Computed values

GFN1-xTB (tight binding) run on B4NP2As (Amm2) finished: effective mass of electrons = 0.38 mₑ
RPBE run on LaSi2TaO8 (I-4) (remark: doubtful) finished: effective mass of electrons = 3.12 mₑ
DFT (PBEsol) run on ordered CaSe0.25Te0.75 (P-4m2) finished: effective mass of electrons = 0.29 mₑ
DFT (PBE) run on beta-Y2Si2O7 (C2/m), +3.38% shear strain between [010] and [100] finished: effective mass of electrons = 0.52 mₑ
DFT (PBEsol) run on MgCd3Zn2Te6 (P3m1) finished: effective mass of electrons = 0.08 mₑ
WC run on MgS3 (P-421m) finished: effective mass of electrons = 0.31 mₑ
DFT (PBEsol) run on Li5PS4Cl2 (Amm2), +0.5% biaxial strain in the (001) plane finished: effective mass of electrons = 1.24 mₑ
vdW-DF-C09 run on Sr2ZrSnO6 (P4/m) finished: effective mass of electrons = 0.43 mₑ
DFT (PBEsol) run on WS2, sheet finished: effective mass of electrons = 0.30 mₑ
GLLB-SC run on cubic cadmium telluride, pressure: 4 GPa finished: effective mass of electrons = 0.10 mₑ [observed: CdTe (F-43m) at ambient pressure: electron mass = 0.11 m_e (298 K)]
DFT (PBEsol) run on WTe2, sheet, +3% uniaxial strain along a shortest lattice vector, other dimensions held finished: effective mass of electrons = 0.29 mₑ
DFT (r2SCAN) run on cuprite cuprous oxide finished: effective mass of electrons = 0.92 mₑ [observed: electron mass = 0.98 m_e (cuprite, cyclotron resonance)]
DFT (PBEsol) run on YTaO4 (yttrium tantalate) (P21/c) finished: effective mass of electrons = 0.64 mₑ
DFT (PBEsol) run on In2Ga2SSe3 (P3m1), (0001) plane strained biaxially by -1% finished: effective mass of electrons = 0.13 mₑ
rev-vdW-DF2 run on AlB5N4P2 (Cm) finished: effective mass of electrons = 0.99 mₑ
DFT (PBEsol) run on Sr2HfSnS6 (P-3m1) finished: effective mass of electrons = 0.38 mₑ
PBE+D4 run on GaAlO3 (R3m), (0001) plane strained biaxially by -2% finished: effective mass of electrons = 0.35 mₑ
DFT-LDA run on Ge2N2O (Cmc21) finished: effective mass of electrons = 0.32 mₑ
DFT (PBEsol) run on MgIn2HfO6 (P-3m1) finished: effective mass of electrons = 0.29 mₑ
DFT (PBE) run on Ca2ZrTiO6 (P4/mmm) finished: effective mass of electrons = 0.62 mₑ
DFT (PBEsol) run on Hf2ZrTiO8 (Pm), -3.6% strain along the [001] axis, no transverse cell relaxation finished: effective mass of electrons = 2.45 mₑ
MS2 run on B2NP (R3m) finished: effective mass of electrons = 0.40 mₑ
DFT-LDA run on GaAl2B2N5 (Cm), -2% uniaxial strain along [001] finished: effective mass of electrons = 0.45 mₑ
mBJ run on Ba3SrZr2O8 (Amm2) (remark: doubtful) finished: effective mass of electrons = 0.64 mₑ
DFT (PBEsol) run on CsSrCl3 (cesium strontium chloride) (Cmcm) (remark: doubtful) finished: effective mass of electrons = 0.41 mₑ
DFT (PBEsol) run on HfSiO4 (P2), -1.5% uniaxial strain along [010] finished: effective mass of electrons = 0.61 mₑ
GLLB-SC run on CdZnS2 (P3m1), +3% biaxial strain in the (0001) plane finished: effective mass of electrons = 0.17 mₑ
revPBE run on Tl6SiGeF14 (Cmmm), pressure: 1.5 GPa finished: effective mass of electrons = 0.48 mₑ
DFT (PBE) run on Mg2CrMoO8 (Amm2) finished: effective mass of electrons = 3.40 mₑ
DFT (PBE) run on Cd2HfSnO6 (I4/m) finished: effective mass of electrons = 0.23 mₑ
DFT (r2SCAN) run on ordered Mg0.8Zn0.2O (C2/m) finished: effective mass of electrons = 0.34 mₑ
DFT (PBE) run on BaSnO3 (I4/m) finished: effective mass of electrons = 0.37 mₑ [observed: BaSnO3 (cubic perovskite, Pm-3m): electron mass = 0.19 m_e (doped, film, 300 K, FTIR free carrier absorption with Hall carrier concentration)]